Computed values

formula, space group, system, theory, remark, calculated E_gap [eV], experiment
InTe, No. 12, -, HSE06@PBE, -, 0.5, "InTe (I4/mcm): band gap 0.22 eV (polycrystal, optical absorption)"
GeSi2O6, No. 5, +0.75% biaxial strain parallel to (001), PBE0@PBE, -, 7.2, -
Zn3MgO4, No. 38, +0.75% uniaxial deformation along [001], r²SCAN+D4, -, 1.7, "Mg0.25Zn0.75O (alloy, wurtzite, P63mc): band gap 3.8 eV (film, 300 K, optical absorption)"
K2PdC2, P-3m1, -, GGA-PBE, -, 1.3, "optical gap 2.55 eV (at the absorption edge's inflection point, at an unstated temperature, by diffuse reflectance, on a powder)"
β-Si3N4, P63/m, started as P63/m, vdW-DF-cx, -, 4.1, Si3N4 (amorphous): band gap 5.0 eV (approximate value)
SiO2, No. 56, +1.6% biaxial strain parallel to (100), HSE06@PBE, -, 7.4, unstrained SiO2 (phase not stated): band gap 9.0 eV (indirect)
alpha-GeSe, -, +1.5% axial strain along [001] at fixed cross-section, rev-vdW-DF2, -, 0.7, "unstrained GeSe (orthorhombic, Pnma): band gap 1.16 eV"
GaIn3Se4, -, 2D sheet, HSE06@PBE, -, 2.4, -
cinnabar (HgS), -, -, LDA, -, 1.2, "band gap 2.0 eV (α (cinnabar, hexagonal))"
Li2NbBiO6, R3, "+3.6% biaxial strain in the (0001) plane, other dimensions held", GGA-PBEsol, doubtful: the gap is so narrow that the bands may be crossed or inverted, 0.1, -
zinc blende InP, -, +1% biaxial strain parallel to (001), GGA-PBE, -, 0.3, "unstrained InP (zincblende, F-43m): band gap 1.42 eV (direct)"
Sr3GeS, No. 156, at the lattice parameters of Sr3GeSe, GGA-PBEsol, -, 0.4, -
PdNiGeSi, No. 6, at the lattice parameters of PtPdGeSi, LDA, -, 0.0, -
Na2ClI, No. 166, -, HSE06@PBE, -, 4.2, -
SnSi2CGe2, No. 44, -, optB86b-vdW, -, 0.0, -
ZnMgO2, No. 156, +1.5% uniaxial deformation along [11-20], PBE0, -, 4.2, "ZnMgO2 (alloy, P63mc): band gap 4.5 eV (film)"
TiMg2SiO6, No. 146, at p = 9 GPa, r²SCAN0, -, 6.3, -
GaInN2, No. 115, +2% uniaxial deformation along [100], GGA-PBE, -, 0.2, "In0.5Ga0.5N (alloy, wurtzite, P63mc): band gap 1.75 eV (film, 295 K, optical absorption)"
Ga2In2P3As, No. 160, +3% biaxial strain parallel to (0001), GW (G0W0 from PBE), -, 0.6, -
AlB7N6P2, No. 6, at p = 1.5 GPa, GFN1-xTB (tight binding), -, 0.0, -
AlInSb2, No. 115, +2.4% uniaxial deformation along [001], GW (G0W0 from LDA), -, 0.9, -
GaKF4, No. 119, -, HSE06@PBE, -, 7.9, -
ScSi2NbO8, No. 119, -1.2% biaxial strain parallel to (110), r²SCAN, -, 3.4, -
Na4SiGeO6, No. 8, -, PBE+D3(BJ), -, 3.2, -
HfZn2SiO6, No. 146, -, HSE06@PBE, -, 5.1, -
AlY2Sc2N5, No. 160, -, SCAN, -, 0.5, -
tetragonal TlSe, -, -, HSE, -, 0.7, band gap 0.75 eV (tetragonal)
BeSO4, I-4, at 8 GPa, GW (G0W0 from PBE), -, 10.6, -
Co6TiGe6, No. 191, "(11-20) biaxial strain, ε∥ = +2%, ε⊥ = 0", TPSS, -, 0.0, -
CoFe3, No. 65, +0.8% uniaxial deformation along [100], GGA-PBEsol, -, 0.0, -
LaYGa2O6, P4/mmm, -, HSE06@PBE, "doubtful: the pseudopotential, basis or grid may have caused an error", 4.8, -
Zn3Mg5O8, No. 160, -, r²SCANh+D4, -, 4.0, -